Computed values

Mn<sub>2</sub>Pd<sub>5</sub>Si [Pbam]; vdW-DF2 (remark: not the ground state); magnetic moment 1.17 μB per atom
Ba3ZnSe4 [R-3c], +1.6% uniaxial strain along [0001]; GW (G₀W₀@HSE06); calculated energy band gap 3.08 eV
La<sub>2</sub>MoO<sub>6</sub> [I-42m], at 3 gigapascals; r2SCANh; calculated direct band gap 4.813 eV; median photon energy hν for optical transitions 9.228 eV [experimental value: La2MoO6 (I-42m) at ambient pressure: band gap 3.65 eV (powder, absorption edge from reflection spectrum)]
AuPd<sub>4</sub>In [Cmmm]; DFT-PBEsol; elastic-constant Debye temperature T<sub>D</sub> 265.7 K
CaF2-type cobalt disilicide; DFT-PBEsol; cell volume per atom 12.5 Å3/atom [experimental value: volume 12.87 Å³/atom (diffraction)]
IrCo<sub>3</sub>Ni<sub>2</sub> [Amm2]; DFT-PBEsol; polycrystalline longitudinal elastic wave velocity v<sub>l</sub> 5.814 km/s; transverse elastic wave velocity in the polycrystal 3.107 km/s; elastic-constant Debye temperature T<sub>D</sub> 462.3 K
Mg4RhCu2Ag [R-3m]; SevenNet-0 (machine-learned potential); minimum optical phonon frequency ω<sub>min</sub> at the Γ point (imaginary modes negative) 62.13 cm⁻¹
Nb<sub>2</sub>MnFeIr<sub>2</sub>Al<sub>2</sub> [P-4m2]; DFT (LDA); formation energy per atom -0.54 eV per atom